Simulation summary

When PdZn2 [C2/m, monoclinic] is calculated with MACE-MPA-0 (machine-learned potential) (remark: without LO-TO splitting), the highest-frequency Γ mode without LO–TO splitting is 178 cm⁻¹.

When Nb2WTiO8 [Cmmm, orthorhombic] is calculated with PBEsol+DMFT, the largest persistent d-electron local moment in the paramagnet is 0.136 μB, the maximum equal-time d-shell moment is 1.418 μB and the effective mass enhancement is 1.083.

We ran r2SCAN meta-GGA on ordered Pd2Al1.5Ga1.5 [Pc, monoclinic] and found that its theoretical E_gap is 0.00 eV.

When Cu4Ge [P4/nbm, tetragonal] is calculated with r2SCAN+SOC, the theoretical E_gap is 0.00 eV.

When an isolated sheet of CrSe2 is calculated with DFT (PBEsol) (remark: not the ground state), the density of states N(E) averaged over approximately EF ± 0.2 eV is 0.843 states/eV per atom, the spin polarization ratio near the Fermi energy is 88.06 % and the max. atomic spin moment ms is 2.396 μB.

When Co [Fm-3m, cubic] (uniaxial strain ε = -2% along [001]) is calculated with r2SCAN meta-GGA, the density of states N(E) averaged over approximately EF ± 0.2 eV is 0.697 states/eV per atom, the avg. Fermi velocity vF is 5.313 10⁵ m/s, the spin polarization ratio near the Fermi energy is -66.25 % and the max. atomic spin moment ms is 1.983 μB. As measured, Co (cubic close-packed (fcc), nanocrystalline, Fm-3m) has an ordered moment of 1.8 μB (film, 21.6 nm, for Co, 300 K, SQUID magnetometry).

When Ga2S3 [I41md, tetragonal] (uniaxial strain ε = +1% along [001]) is calculated with PET-OMat-S+D3(BJ) (machine-learned potential), the energy relative to the unstrained structure is 0.330 meV per atom and the uniaxial stress σ (positive in tension) is 0.448 GPa.

We ran optB88-vdW on YRuIr [Imma, orthorhombic] and found that its density of states N(E) averaged over approximately EF ± 0.2 eV is 0.966 states/eV per atom.

When beta-BiI is calculated with r2SCAN+D3(BJ), the a is 14.83 Å, the cell parameter along the b axis is 4.374 Å, the c is 10.62 Å, the ρ is 6.822 g/cm^3, the average nearest-neighbour interatomic distance is 3.081 Å and the angle between the a and c axes of the conventional cell is 108.4 °. Experiment gives BiI (C2/m) a = 14.359, b = 4.423, c = 10.481 Å (single crystal, 302 K, single-crystal X-ray diffraction, on the paper's own axes).

When AgCd2InSe4 [Cm, monoclinic] is calculated with PET-MAD-S 1.6 (machine-learned potential) (remark: without LO-TO splitting), the highest-frequency Γ mode without LO–TO splitting is 212 cm⁻¹.

When zincblende GaN is calculated with r2SCAN meta-GGA, the electron effective mass m* is 0.17 m0. In experiments on GaN (F-43m), the electron mass is 0.15 m_e (zincblende, band edge).

When MnFe3Co2 [Pm, monoclinic] is calculated with optB88-vdW (remark: doubtful: it includes the strain energy of another functional's geometry), the heat of formation is 0.06 eV per atom.

We ran HSE06 hybrid DFT on Mn2SbBi [R-3m, rhombohedral] and found that its density of states N(E) averaged over approximately EF ± 0.2 eV is 0.257 states/eV per atom, its spin polarization ratio near the Fermi energy is 55.41 % and its max. atomic spin moment ms is 4.464 μB.

We ran DFT (PBEsol) on Pb3CdS2Se2 [R3m, rhombohedral] and found that its heat of formation is -0.52 eV per atom.

We ran DFT (PBEsol) on PdNi2InSb [P3m1] and found that its elastic stiffness constant C33 is 237.1 GPa, its elastic stiffness constant C44 is 51.55 GPa, its Poisson's ratio (Voigt–Reuss–Hill average) is 0.339, its vL (polycrystal) is 4.685 km/s, its S-wave velocity of the polycrystalline material is 2.312 km/s and its θD from the mean sound velocity is 306.0 K.

We ran MS-PBEl on La2Pd2Sn [P4/mbm, tetragonal] (using the U2Pd2Sn cell parameters) and found that its theoretical E_gap is 0.00 eV.

When Bi2CN2O2 [P-3m1, trigonal] is calculated with WC (remark: doubtful), the electron effective mass m* is 0.68 m0.

We ran DFT (PBEsol) on Ru3GaC [Pm-3m, cubic] and found that its B0 is 276 GPa.

When MgSc2Ru [P4/mmm, tetragonal] is calculated with HSE12s, the theoretical E_gap is 0.00 eV.

When Mn4NiIr3 [I4/mmm, tetragonal] is calculated with HSE06 hybrid DFT, the net spin moment is 2.15 μB/atom.

When In2AlP2As [I4/mmm] is calculated with PET-OMAD-S (machine-learned potential), the polycrystalline shear modulus in the Voigt-Reuss-Hill approximation is 37.92 GPa, the polycrystalline Young's modulus (Hill) is 98.45 GPa, the elastic stiffness constant C11 is 127.1 GPa, the elastic stiffness constant C12 is 79.99 GPa, the elastic stiffness constant C13 is 34.59 GPa and the elastic stiffness constant C33 is 178.7 GPa.

When Na2SiMoN4 [I-4, tetragonal] (using the Na2GeMoN4 cell parameters) is calculated with r2SCAN-L (remark: doubtful), the directionally averaged hole effective mass (harmonic mean) is 1.903 m0.

When Ca4N2Se [Cmcm, orthorhombic] is calculated with DFT (PBEsol), the theoretical Eg (direct) is 1.040 eV.

We ran evGW@r2SCAN on WSe2 [P-6m2] (at 2 GPa) and found that its theoretical Eg (direct) is 2.403 eV. Measurements on WSe2 (P63/mmc) at ambient pressure find a smallest direct gap of 1.62 eV (300 K, piezoreflectance).